DFT-r2SCAN run on KNaZnO₂ (space group C2/c, no. 15) finished: density = 3.55 g/cm³, energy above competing phases = -13 meV/atom, cohesive energy = 3.34 eV/atom
ΔSCF with PBEsol run on Ce center in the {Ca₈Lu₃Y₁}[Mg₄Al₂Sc₂](Si₁₂)O₄₈ lattice finished: emission energy = 2.320 eV
PET-MAD corrected by r2SCAN, by classical dynamics run on CaLa₃H₁₁ (space group R3m, no. 160), element: H, temperature: 600, vacancies: 2 finished: log10 of H's tracer diffusion coefficient (or its upper limit) at 600 K with 2% of its sites empty, in dynamics under a potential corrected by DFT = -5.00 cm²/s, log ionic conductivity of H (or its upper limit) at 600 K with 2% of its sites empty = 0.54 log₁₀ of S/cm, activation energy of H's diffusion with 2% of its sites empty, in dynamics under a potential corrected by DFT = 0.20 eV
DFT-HSE06 run on BaSc₂Se₄ (space group Pnma, no. 62) finished: calculated least direct gap = 1.75 eV
DFT (LDA) run on Rb₂BaCaF₆ (space group P2₁, no. 4) finished: density = 4.13 g/cm³
r2SCAN+rVV10 run on Pa3In (space group I4/mmm) finished: net magnetic moment = 0.00 μB per atom
DFT-r2SCAN run on Gd2MgNi2 (space group P4/mbm) finished: volume = 20.4 Å³ per atom
r2SCAN+rVV10 run on KAc2Pd2Pt (space group Cmcm) finished: volume = 28.1 Å³ per atom
a fit to the RPA's screening (on r2SCAN's bands) run on B2 CsCl finished: inverse range of the screening = 1.27 Å⁻¹
DFT-PBEsol run on Mo₂SbS₂ (space group P2₁/m, no. 11) finished: volume = 18.5 Å³ per atom [experimental value: volume 18.68 Å³/atom (diffraction)]
r2SCAN+rVV10 run on ThRh (space group Cmcm, no. 63), (111) slab finished: work function = 3.46 eV
DFT-r2SCAN run on Er₃Cu₄Si₄ (space group Immm, no. 71), (121) slab finished: adsorption energy of whole CH4 in r2SCAN = -0.29 eV
DFT-r2SCAN run on RbNa₅Be₈O₁₁ (space group P1̄, no. 2) finished: net magnetic moment = 0.00 μB per atom
PET-MAD run on NdRhSi (space group P4/nmm), (001) surface finished: adsorption energy of whole N2 by a learned potential, which relaxed the structures = -1.25 eV
DFT-HSE06 run on double perovskite Ba₂LuTaO₆ finished: calculated band gap = 5.05 eV
DFT-r2SCAN run on Zr₃Nb₂Ga₃B (space group P6₃/mcm, no. 193), (0001) slab finished: surface energy = 2.14 J/m²
DFT-HSE06 run on Cd₂Br₃Cl (space group R3̄m, no. 166) finished: calculated least direct gap = 4.09 eV
PBE run on Pd3Cu/Ir(111) at +2% strain finished: d-band centre = -2.17 eV, lowest exchange energy with the second layer = 0.52 eV, height of OH above the scaling line = -0.24 eV, overpotential of oxygen reduction = 1.26 V, overpotential of hydrogen evolution = 0.28 V
DFT-r2SCAN run on melilite-type La₂Be₂GeO₇ finished: density = 5.45 g/cm³, energy above competing phases = -21 meV/atom, cohesive energy = 6.37 eV/atom
r2SCAN+rVV10 run on InTeBr (space group P2₁/c, no. 14) finished: formation energy = -0.69 eV per atom
the study of a defect (r2SCAN+rVV10, against HSE06's band edges) run on Zr₆CCl₁₂ (space group R3̄, no. 148), point defect Hᵢ finished: defect's formation energy in mid-gap, under the growth that favours it = 1.30 eV
r2SCAN+rVV10 run on Tl₃TaTe₄ (space group I4̄3m, no. 217) finished: net magnetic moment = 0.00 μB per atom
DFT-r2SCAN run on CaY₂S₃ (space group I4/mmm, no. 139) finished: calculated band gap = 0.00 eV
DFT-HSE06 run on K₂Tc₃Se₆ (space group C2/c, no. 15) finished: calculated least direct gap = 1.61 eV
DFT-r2SCAN run on ScMg2 (space group Cmmm) finished: formation energy = -0.03 eV per atom
r2SCAN+U, scaled to measurement run on Mg₃BeAl₈O₁₆ (space group P6₃mc, no. 186) finished: energy of Mn²⁺'s emission from r2SCAN+U = 2.45 eV
r2SCAN+rVV10 run on 2H-CuGaO2 (space group P63/mmc) finished: volume = 10.8 Å³ per atom [experimental value: CuGaO2 (R-3m): volume 11.32 Å³/atom (diffraction)]
DFT-r2SCAN run on ScAl₃SiC₄ (space group P3m1, no. 156) finished: formation energy = -0.39 eV per atom
DFT-r2SCAN run on Tl₃SeBr (space group Pnma, no. 62) finished: volume = 33.6 Å³ per atom
rev-vdW-DF2 run on Rb₂CdF₄ (space group I4/mmm, no. 139) finished: density = 4.36 g/cm³, energy above competing phases = -1 meV/atom
DFT-r2SCAN run on rammelsbergite (NiAs₂) (space group Pnnm, no. 58) finished: net magnetic moment = 0.00 μB per atom
PBEsol run on Al2O3: α-Al2O3 with 1 Ga and 1 O added, and 1 Al removed, structure 2ceacd finished: energy from the start = -0.35 eV